DFT results

Compound & Space group & System & Functional & Remark & Result & expt. \\
\hline
MgZnSe2 & P3m1 & P substituting for Se (site 2 of 6), 1 in 18 & PBE & doubtful: the moment doesn't fit the electron count, so bands are partly filled on this k-mesh & net μ$_{spin}$ per cell 0.825 μ_B; maximum local spin moment 0.232 μ_B & - \\
LaNi$_{2}$Si & R$\bar{3}$m, rhombohedral & - & r²SCAN & - & unit cell dimension a 3.987 angstrom; cell parameter along the c axis 15.10 angstrom & a = 4.026, c = 15.066 Å (293 K, diffraction) \\
S₃SeVW & P3m1 & Bi-on-vanadium substitution, 1 in 4 & PBE+D3(BJ) & - & electronic density of states near the Fermi level (within about 0.4 eV) 0.352 states/eV per atom; spin polarisation near the Fermi level 7.23 %; net μ$_{spin}$ per cell 1.853 μ_B; maximum local spin moment 0.533 μ_B & - \\
Sn$_{3}$SSe$_{5}$ & P3m1, trigonal & Bi-for-Sn substitution (site 3 of 3), substitution level 1/12 & PBE+D3(BJ) & doubtful: the moment doesn't fit the electron count, so bands are partly filled on this k-mesh & calculated energy gap between occupied and unoccupied states 0.000 eV & - \\
CaMgTe$_{2}$ & P3m1, trigonal & - & PET-OMAD-S (machine-learned potential) & - & average volume per atom 38.1 A^3/atom & - \\
LiInAsCl & R3m & (11-20) surface, 4.2 Å film & PBEsol & - & mean nearest-neighbour distance 2.415 angstrom; distance between the top and bottom atomic planes of the slab 3.096 angstrom; shortest interatomic contact 2.326 angstrom & - \\
BaCd$_{2}$P$_{2}$ & P$\bar{3}$m1, trigonal & Ge-for-P substitution, substitution level 1/12 & PBEsol & - & unit cell dimension a 4.385 angstrom; cell parameter along the c axis 7.500 angstrom; average bond length at the dopant site (4 nearest neighbors) 2.691 angstrom; relative change in volume per atom 0.651 % & - \\
In$_{3}$AsSb$_{2}$ & Imm2, orthorhombic & (100) face, t$_{film}$ = 6.9 Å & PBE & - & E$_{vac}$ − E$_{VBM}$ 4.70 eV & - \\
LiC & Immm, orthorhombic & N-for-C substitution, substitution level 1/16 & PBEsol & - & unit cell dimension a 3.526 angstrom; length of lattice vector b 4.789 angstrom; cell parameter along the c axis 5.320 angstrom; mean separation between the doped site and its nearest neighbour (NN) 1.216 angstrom; relative change in volume per atom -1.441 % & - \\
ordered Hf$_{0.25}$Ti$_{0.75}$O$_{2}$ & Cm, monoclinic & Bi-for-Ti substitution (site 1 of 3), substitution level 1/9 & r²SCAN & - & net μ$_{spin}$ per cell 1 μ_B; maximum local spin moment 0.114 μ_B & - \\
manganese phosphide & - & (100) surface slab, t ≈ 8 Å, outermost P atoms replaced with Te & PBE & - & electron work function 4.45 eV & - \\
In3GaAl2N6 & P3m1 & neutral Al-on-In antisite (site 2 of 3), 36-atom cell & HSE06@PBE & - & calculated largest gap near E$_{F}$ 1.754 eV; calculated energy gap between occupied and unoccupied states 1.754 eV & - \\
InGaSSe & - & Ge substituting for Ga in a sheet, 1 in 9 & PBE & doubtful: the moment doesn't fit the electron count, so bands are partly filled on this k-mesh & net μ$_{spin}$ per cell 0.500 μ_B; maximum local spin moment 0.061 μ_B & - \\
lead sulfide & P6$_{3}$mc, hexagonal & (11$\bar{2}$0) face, t$_{film}$ = 8.2 Å & PBEsol & - & specific surface energy 0.35 J/m² & - \\
monoclinic aluminum niobate & - & (100) face, t$_{film}$ = 11.7 Å & PET-MAD-S 1.6 (machine-learned potential) & - & specific surface energy 1.56 J/m² & - \\
hafnium oxide & P$\bar{3}$m1, trigonal & - & r2SCAN+rVV10 & - & calculated largest gap near E$_{F}$ 5.025 eV; calculated energy gap between occupied and unoccupied states 5.025 eV & HfO2 (phase not stated): band gap = 5.6 eV \\
InBP$_{2}$ & R3m, rhombohedral & - & PBE & - & unit cell dimension a 3.681 angstrom; cell parameter along the c axis 18.91 angstrom & - \\
delta-Al$_{3}$Ni$_{2}$ & P$\bar{3}$m1, trigonal & (0001) face, t$_{film}$ = 9.8 Å & r²SCAN & - & electronic density of states near the Fermi level (within about 0.2 eV) 0.228 states/eV per atom & - \\
In3PAsSb & Imm2 & (100) surface, 11.1 Å film & PBEsol & doubtful: it includes the strain energy of another functional's geometry & specific surface energy 0.55 J/m² & - \\
2H-tantalum disulfide & P6$_{3}$/mmc, hexagonal & two-dimensional (2D) nanosheet, layer count 2 & PBE & - & electron work function 6.02 eV & TaS2 (P63/mmc): work function = 5.6 eV \\
C49 HfSi2 & Cmcm & (110) surface, 7.1 Å film & PBE & - & electron work function 3.25 eV & HfSi2 (Cmcm): work function = 4.51 eV (298 K) \\
Co$_{3}$NiSi$_{8}$ & Pmmm, orthorhombic & neutral Si vacancy (next to 4 Co), 24 atoms per supercell & LDA & - & electronic density of states near the Fermi level (within about 0.4 eV) 0.354 states/eV per atom & - \\
ordered Ta$_{0.5}$Nb$_{0.5}$C & - & (110) surface slab, approx. thickness: 11 Å, orientation: {100} (parent cubic basis), substitution: Ti for outermost Nb & PBEsol & doubtful & electronic density of states near the Fermi level (within about 0.2 eV) 0.387 states/eV per atom & - \\
vacancy-ordered double perovskite cesium tellurium chloride & - & (111) face, t$_{film}$ = 12.1 Å & MACE-MPA-0 (machine-learned potential) & - & specific surface energy 0.07 J/m² & - \\
silver copper sulfide & Cmcm, orthorhombic & - & vdW-DF-C09 & doubtful: it includes the strain energy of another functional's geometry & heat of formation -0.10 eV/atom & - \\
Zn$_{2}$CdHg$_{3}$Te$_{6}$ & Cm, monoclinic & (010) face, t$_{film}$ = 20.1 Å & PBEsol & - & CBM depth below vacuum 4.35 eV & - \\
BaPtSi3 & I4mm & Ir substituting for Pt, 1 in 5 & SevenNet-0 (machine-learned potential) & - & substitutional energy 0.32 eV & - \\
Pd$_{2}$Ni$_{5}$ & C2/m, monoclinic & - & PBEsol & - & average volume per atom 11.7 A^3/atom & - \\
Cu2InAlO4 & P-3m1 & (11-20) surface, 4.7 Å film & PBE & - & mean nearest-neighbour distance 1.872 angstrom; distance between the top and bottom atomic planes of the slab 3.382 angstrom; shortest interatomic contact 1.788 angstrom & - \\
ordered PdGe$_{0.5}$Si$_{0.5}$ & Pmn2$_{1}$, orthorhombic & (100) face, t$_{film}$ = 7.0 Å & PBE & - & specific surface energy 1.14 J/m² & - \\
cupric oxide & P4$_{2}$/mmc, tetragonal & (101) face, t$_{film}$ = 10.2 Å & PBE & - & specific surface energy 0.58 J/m² & - \\
In3NAsSb & P3m1 & - & PBEsol & doubtful: it includes the strain energy of another functional's geometry & heat of formation 0.17 eV/atom & - \\